Simulation summary

## RbTaSCl4 (C2), -2% isotropic strain within the (010) plane
DFT-PBEsol results
static dielectric constant: 7.5

## ScIn3AlN5 (R3m), +3% strain along the [1-100] axis, no transverse cell relaxation
DFT-PBEsol results
computed band gap: 0.39 eV

## Ti4Al3 (P6/mmm)
WC results
computed band gap: 0.00 eV

## BaAu2Ga2 (I4/mmm), +0.75% uniaxial strain along [001]
vdW-DF-C09 results
volume: 22.9 Å³/atom

## I3BrCl4 (Pm)
rVV10 results
density: 3.523 g/cm³
mean distance to the nearest neighbour: 2.467 Å
lattice constant a: 6.303 Å
lattice constant b: 7.047 Å
lattice constant c: 6.407 Å
β of the conventional cell: 93.85 °

## TaNO (C2/m), -2.4% isotropic strain within the (100) plane
r2SCAN+SOC results
volume: 13.1 Å³/atom
experimental value: unstrained TaNO (C2/m): volume 13.51 Å³/atom (diffraction)

## BaSr5Se3Te3 (Cm)
r2SCAN+rVV10 results
computed band gap: 2.08 eV

## MnCo (Pmma), at 2 GPa
DFT-PBEsol results
lowest optical phonon at the zone centre (negative if imaginary): 160.8 cm⁻¹

## FrTl2NbS4 (I-42m)
r2SCAN+D3(BJ)-ATM results
computed band gap: 2.84 eV

## NbPt3 (P63/mmc), fixed NbIr3 cell
DFT-r2SCAN results
density of states within about 0.2 eV of the Fermi level: 0.592 states/eV per atom

## MgZnO2 (Cmmm), at 4.5 GPa
DFT-PBEsol results
mean lattice thermal conductivity at 300 K: 23.01 W/(m K)
mean lattice thermal conductivity at 300 K with a single isotope of each element: 24.37 W/(m K)

## CdY2Ag (P4/mmm), +1.2% isotropic strain within the (001) plane
optB86b-vdW results
computed band gap: 0.00 eV